First-principles data

With r²SCAN, we obtain for gamma-TaNO ((100) in-plane biaxial strain of -2.4%) an atomic volume of 13.1 Å^3/atom. When unstrained TaNO (C2/m) is measured, the volume is 13.51 Å³/atom (diffraction). Calculations on Ti2PdAl3 (space group R-3m) with GGA-PBEsol yield an elastic tensor component C13 of 81.64 GPa, an elastic tensor component C33 of 276.3 GPa, an elastic tensor component C44 of 86.12 GPa, a highest spin magnetic moment among all atomic sites of 0.361 μB, a Poisson's ratio (Voigt–Reuss–Hill average) of 0.218 and a longitudinal sound speed in the polycrystalline material of 6.858 km s⁻¹.